calcite-type CdCO3 | GGA-PBE | G (polycrystalline average): 31.7 GPa | isotropic Young's modulus: 85.0 GPa | isotropic Poisson ratio ν: 0.341 | elastic stiffness coefficient c11: 163 GPa | elastic stiffness coefficient c12: 83.7 GPa | elastic stiffness coefficient c13: 65.2 GPa
CsSCN (Pnma) | GGA-PBEsol | G (polycrystalline average): 4.07 GPa | isotropic Young's modulus: 11.0 GPa | isotropic Poisson ratio ν: 0.356 | elastic stiffness coefficient c11: 18.4 GPa | elastic stiffness coefficient c12: 6.5 GPa | elastic stiffness coefficient c13: 14.3 GPa
monoclinic ZnWO4 | r²SCAN | G (polycrystalline average): 55.3 GPa | isotropic Young's modulus: 149 GPa | isotropic Poisson ratio ν: 0.346 | elastic stiffness coefficient c11: 243 GPa | elastic stiffness coefficient c12: 111 GPa | elastic stiffness coefficient c13: 125 GPa
MgCr2O4 (Cmcm) | HSE | G (polycrystalline average): 106 GPa | isotropic Young's modulus: 270 GPa | isotropic Poisson ratio ν: 0.280 | elastic stiffness coefficient c11: 414 GPa | elastic stiffness coefficient c12: 115 GPa | elastic stiffness coefficient c13: 73.1 GPa
rock-salt KI | rev-vdW-DF2 | G (polycrystalline average): 6.78 GPa | isotropic Young's modulus: 17.3 GPa | isotropic Poisson ratio ν: 0.277 | elastic stiffness coefficient c11: 33.3 GPa | elastic stiffness coefficient c12: 2.7 GPa | elastic stiffness coefficient c13: 2.7 GPa; vs observed: shear modulus = 5.91 GPa (rock salt, single crystal, 300 K, Hill average of single-crystal constants, ultrasonic pulse), Young's modulus = 14 GPa, Poisson's ratio = 0.3, C11 = 27.6 GPa (295 K), C12 = 4.36 GPa (NaCl type, single crystal, 298 K, adiabatic)
alpha-SnSe (Pnma) | MS2 | G (polycrystalline average): 21.2 GPa | isotropic Young's modulus: 52.7 GPa | isotropic Poisson ratio ν: 0.240 | elastic stiffness coefficient c11: 66.5 GPa | elastic stiffness coefficient c12: 13.9 GPa | elastic stiffness coefficient c13: 17.6 GPa; vs observed: shear modulus = 9.7 GPa (ultrasonic pulse echo), Young's modulus = 39 GPa (α), Poisson's ratio = 0.22 (α)
spinel CdCr2Se4 | vdW-DF2 | G (polycrystalline average): 23.2 GPa | isotropic Young's modulus: 61.2 GPa | isotropic Poisson ratio ν: 0.318 | elastic stiffness coefficient c11: 76.4 GPa | elastic stiffness coefficient c12: 46.0 GPa | elastic stiffness coefficient c13: 46.0 GPa
cubic RbBH4 (F-43m) | vdW-DF3-opt2 | G (polycrystalline average): 8.99 GPa | isotropic Young's modulus: 22.6 GPa | isotropic Poisson ratio ν: 0.260 | elastic stiffness coefficient c11: 40.0 GPa | elastic stiffness coefficient c12: 3.6 GPa | elastic stiffness coefficient c13: 3.6 GPa
rutile GeO2 (P42/mnm) | HSEsol | G (polycrystalline average): 157 GPa | isotropic Young's modulus: 394 GPa | isotropic Poisson ratio ν: 0.258 | elastic stiffness coefficient c11: 353 GPa | elastic stiffness coefficient c12: 203 GPa | elastic stiffness coefficient c13: 194 GPa; vs observed: shear modulus = 150 GPa (tetragonal, isotropic average), Young's modulus = 378 GPa (tetragonal), Poisson's ratio = 0.26 (tetragonal, isotropic average), C11 = 337.2 GPa (single crystal, ultrasonics), C12 = 188.2 GPa (rutile structure, 298 K), C13 = 187.4 GPa (rutile structure, 298 K)
NaMgF3 (Pnma) | HSE | G (polycrystalline average): 45.0 GPa | isotropic Young's modulus: 112 GPa | isotropic Poisson ratio ν: 0.247 | elastic stiffness coefficient c11: 140 GPa | elastic stiffness coefficient c12: 42.4 GPa | elastic stiffness coefficient c13: 50.1 GPa; vs observed: shear modulus = 46.7 GPa (orthorhombic perovskite, single crystal, 298 K, isotropic average)
CaCu5-type LaNi5 | r2SCAN+D4 | G (polycrystalline average): 64.2 GPa | isotropic Young's modulus: 169 GPa | isotropic Poisson ratio ν: 0.313 | elastic stiffness coefficient c11: 221 GPa | elastic stiffness coefficient c12: 117 GPa | elastic stiffness coefficient c13: 98.8 GPa; vs observed: shear modulus = 59.2 GPa (ultrasound), Young's modulus = 162.8 GPa (0 K, resonant ultrasound), Poisson's ratio = 0.31 (ultrasound), C11 = 190 GPa (hexagonal), C12 = 96.9 GPa (hexagonal), C13 = 84.8 GPa (hexagonal)
orthorhombic perovskite NdScO3 | GGA-PBE | G (polycrystalline average): 80.7 GPa | isotropic Young's modulus: 207 GPa | isotropic Poisson ratio ν: 0.282 | elastic stiffness coefficient c11: 269 GPa | elastic stiffness coefficient c12: 107 GPa | elastic stiffness coefficient c13: 117 GPa
Nb2CAs MAX phase (P63/mmc) | LAK | G (polycrystalline average): 125 GPa | isotropic Young's modulus: 312 GPa | isotropic Poisson ratio ν: 0.243 | elastic stiffness coefficient c11: 332 GPa | elastic stiffness coefficient c12: 107 GPa | elastic stiffness coefficient c13: 149 GPa
CeOs4P12 (Im-3) | vdW-DF-cx | G (polycrystalline average): 123 GPa | isotropic Young's modulus: 302 GPa | isotropic Poisson ratio ν: 0.229 | elastic stiffness coefficient c11: 358 GPa | elastic stiffness coefficient c12: 100 GPa | elastic stiffness coefficient c13: 100 GPa
orthorhombic LaGaO3 (Pnma, no. 62) | r²SCAN | G (polycrystalline average): 89.0 GPa | isotropic Young's modulus: 229 GPa | isotropic Poisson ratio ν: 0.287 | elastic stiffness coefficient c11: 289 GPa | elastic stiffness coefficient c12: 108 GPa | elastic stiffness coefficient c13: 113 GPa
cubic BAs (F-43m, no. 216) | r2SCAN+D3 | G (polycrystalline average): 140 GPa | isotropic Young's modulus: 317 GPa | isotropic Poisson ratio ν: 0.134 | elastic stiffness coefficient c11: 295 GPa | elastic stiffness coefficient c12: 69.2 GPa | elastic stiffness coefficient c13: 69.2 GPa; vs observed: shear modulus = 128 GPa (cubic), Young's modulus = 388 GPa (cubic, single crystal), Poisson's ratio = 0.22 (cubic), C11 = 291 GPa (single crystal, 295 K, picosecond interferometry), C12 = 76 GPa (single crystal, 295 K, picosecond interferometry)